Compound & Space group & Case & experiment & Functional & Remark & Result \\
\hline
GaPtNiRu & F-43m, #216 & using the RuNiPtAl cell parameters & - & PBEsol & - & magnetic moment 0.00 μB/atom \\
RaCrS2 & P4/nmm & +4.5% biaxial strain in the (001) plane, other dimensions held & - & PBEsol & - & density of states within about 0.2 eV of the Fermi energy 0.217 states/eV per atom; spin polarization around the Fermi energy 96.62 %; largest local magnetic moment (spin contribution) 3.485 Bohr magnetons; E$_{MCA}$ (positive: easy axis, negative: easy plane) 0.075 meV/atom; magnetocrystalline anisotropy energy density (positive for an easy axis) 0.456 MJ/m³; element-resolved orbital moment for the most magnetic element -0.026 Bohr magnetons \\
Pt$_3$SnTe$_8$ & P2/m, #10 & - & - & LDA & - & density of states within about 0.4 eV of the Fermi energy 0.377 states/eV per atom \\
Fe$_4$Ti$_3$Mg & R-3m, #166 & - & - & LDA & - & density of states within about 0.2 eV of the Fermi energy 1.012 states/eV per atom; spin polarization around the Fermi energy -62.46 %; largest local magnetic moment (spin contribution) 0.618 Bohr magnetons \\
LiSiNO & Pmmn, #59 & - & - & MACE-MPA-0 (machine-learned potential) & - & volume 8.0 Å³/atom \\
Li2 Si1 Sr1 Te4 & I$\bar{4}$2m, #121 & - & - & PET-OMAD-S (machine-learned potential) & - & volume 29.0 Å³/atom \\
V$_4$SiSe$_8$ & F-43m, #216 & - & - & r²SCAN & - & volume 21.0 Å³/atom \\
Ni$_3$Co$_3$Ge$_2$Si$_2$ & Cm, #8 & - & - & PBEsol & - & volume 12.0 Å³/atom \\
CaNi2Sb2O4Se2 & I4/mmm & -2.4% uniaxial strain along [110] & - & rev-vdW-DF2 & - & volume 16.2 Å³/atom \\
GaZr$_5$HfSb$_2$ & Amm2, #38 & - & - & PBEsol & - & calculated energy band gap 0.00 eV \\
α-HgNa & - & under 1 GPa & - & PBEsol & - & density of states within about 0.4 eV of the Fermi energy 0.369 states/eV per atom \\
PtLi$_3$NaO$_4$ & P1, #1 & - & - & PBEsol & - & volume 11.1 Å³/atom \\
ZnHg$_2$Be$_2$Te$_5$ & I-4m2, #119 & - & - & MACE-MPA-0 (machine-learned potential) & - & volume 29.3 Å³/atom \\
Al2 Bi1 O8 Sb1 & Immm, #71 & - & - & PBEsol & - & effective mass of electrons 0.19 m₀ \\
Li$_2$GeBr$_4$ & I4/mmm, #139 & - & - & PBEsol & - & directionally averaged hole effective mass (harmonic mean) 0.134 m₀ \\
Cd4HgS2Te3 & Cm & - & - & WC & doubtful: the gap is so narrow that the bands may be inverted & directionally averaged hole effective mass (harmonic mean) 0.081 m₀ \\
YNa$_2$AsO$_4$ & P2/m, #10 & - & - & DD-PBE0 & - & calculated energy band gap 2.79 eV \\
orthorhombic I & Cmce & - & band gap = 1.3 eV & evGW0@PBEsol & - & calculated energy band gap 1.61 eV \\
AlCo$_4$Ti$_5$ & P4/mmm, #123 & - & - & r²SCAN+rVV10 & - & density of states within about 0.2 eV of the Fermi energy 0.576 states/eV per atom; spin polarization around the Fermi energy 64.99 %; largest local magnetic moment (spin contribution) 1.478 Bohr magnetons \\
VPd3 & P63/mmc & -0.75% biaxial strain in the (0001) plane & - & MEAM (force field) & - & energy relative to the unstrained structure 1.928 meV/atom; mean biaxial stress (tension positive) -2.908 GPa \\
WMo$_3$Zr$_2$O$_{16}$ & P1, #1 & (001) plane strained biaxially by -0.5% & - & PET-OMAD-S (machine-learned potential) & - & volume 12.8 Å³/atom \\
Pd$_3$Fe & Pmmn, #59 & moments alternating up-down-up-down & Pd3Fe (Cu3Au type, Pm-3m): ordered moment = 2.73 μB (for Fe, 300 K, neutron diffraction and magnetization) & r²SCAN & - & largest local magnetic moment (spin contribution) 3.545 Bohr magnetons; ΔE vs. the FM-start solution 182.1 meV per Fe atom \\
SnAgRhMn & F-43m, #216 & - & - & LAK & - & magnetic moment 1.07 μB/atom \\
InNi$_2$Nb$_2$ & P4/mbm, #127 & - & - & BEEF-vdW & - & density of states within about 0.2 eV of the Fermi energy 0.923 states/eV per atom \\